compound	space group	case	method	remark	result	measured
LaAg(IO3)4	Cc	-	r²SCAN+rVV10	-	G 21 GPa; elastic modulus 55 GPa	-
Lu3InN2	P63/mmc	-	DFT (r2SCAN)	-	G 86 GPa; elastic modulus 208 GPa	-
SmCuW2O8	P-1	-	DFT (r2SCAN)	-	cell volume per atom 13.0 Å³/atom	volume = 12.82 Å³/atom (diffraction)
TbCu4Al8	I4/mmm	-	DFT (r2SCAN)	-	G 73 GPa; elastic modulus 181 GPa	-
(SF6)7(SeF6)	Im-3m	-	rev-vdW-DF2	-	cell volume per atom 14.5 Å³/atom	-
ScV2O4	I41/amd	face: (0 0 1)	r²SCAN, with faces that a learned potential relaxed and DFT didn't	-	E_f (5 nm NP, from slabs relaxed by MLIP, not DFT) -2.820 eV atom⁻¹	-
Fe6Ga2Al	P-3m1	(11-20) surface	DFT (r2SCAN)	perhaps lowered by a distortion	γ_surf 1.63 J m-2	-
Ba4HfO6	R-3c	-	QSGW with the vertex	-	bandgap Eg (QSGW + vertex) 6.17 eV; minimum direct band gap from QSGW with vertex corrections 6.17 eV	-
Nb3Si2	P4/mbm	-	DFT (r2SCAN)	-	cell volume per atom 15.9 Å³/atom	-
Hf2Al(201)	I4/mcm	-	DFT (r2SCAN)	-	work function Φ 3.88 eV	-
GdMg2Rh(041)	Cmcm	-	DFT (r2SCAN)	-	γ_surf 1.03 J m-2	-
CrB-type HfAl(001)	Cmcm	-	DFT (r2SCAN)	on (001), next to Hf	CH4 dissociation barrier relative to the adsorbed molecule at the r2SCAN level 0.72 eV; dissociative adsorption barrier of gas-phase CH4 (r2SCAN) 0.58 eV; energy of dissociatively adsorbed CH4 with adjacent fragments, using the r²SCAN functional -0.47 eV; ETS for CH4 dissociation in r2SCAN 0.58 eV	-
AcBiSe	I4/mmm	-	hybrid DFT (HSE06)	-	calculated band gap 0.00 eV	-
L12 ScAl3	Pm-3m	face: (1 1 0)	DFT (r2SCAN)	-	surface energy γ of the (110) face with its energetically favored termination 1.45 J m-2; Φ_(110) (most stable termination) 4.12 eV	-
ScNb2Si2	P4/mbm	(211) surface	DFT (r2SCAN)	-	work function Φ 3.78 eV	-
Zr6Si2O15	Cm	compare: elements	DFT (PBEsol)	-	V_PBEsol 11.02 Å³/atom; E_form at the PBEsol level -3.227 eV atom⁻¹	-
Zn3Te2Se	Cc	interstitial F	r²SCAN+rVV10	may include the filling of a band	single-atom fluorine binding energy in the host 1.81 eV	-
As3Se4(10-14)	R-3m	-	r²SCAN+D4	-	γ_surf 0.23 J m-2	-
EuMoO4	I41/a	(001) surface	r²SCAN+U+rVV10	-	work function Φ 4.12 eV	-
ZrTi4N	C2/c	-	DFT (PBEsol)	-	incompressibility 136 GPa	-
Hf2Ta2C3(31-1)	C2/m	-	DFT (r2SCAN)	on (31−1), nearest to Hf	H2O dissociation barrier relative to the adsorbed molecule at the r2SCAN level 0.40 eV; ETS for H2O dissociation in r2SCAN -0.406 eV	-
RbAc3Pt8	R3m	-	DFT (r2SCAN)	-	enthalpy of formation -0.91 eV atom⁻¹	-
Ca12CrV7O32	P1	-	DFT (r2SCAN)	the magnetic order is undecided	maximum atomic magnetic moment μ_max 0.73 Bohr magnetons; μ0M 0.02 T; magnetic energy difference ΔE = E_other − EFM (lowest-energy other order) 0.0 meV per magnetic atom	-
AgBS2	I-42d	arsenic substituting for sulfur (As_S)	the study of a defect (r²SCAN, against HSE06's band edges)	-	defect formation energy (DFE) with EF at the center of the band gap, under defect-favoring growth conditions 1.29 eV	-